First-principles data

| Crystal | Symmetry | Method | Highest magnetic moment on any atom [μB] | μ0M [T] | abs(P(EF)) [%] | Energy gain of the FM state over the most stable alternative spin configuration [meV per magnetic atom] | observed |
|---|---|---|---|---|---|---|---|
| SrCoO3 (strontium cobaltite) | P4/mbm, no. 127 | r2SCAN | 2.23 | 0.64 | 11 | 16 | SrCoO3 (cubic perovskite, Pm-3m): ordered moment 2.1 μB (polycrystal, for Co, electrochemical synthesis), saturation moment per atom 0.5 μB |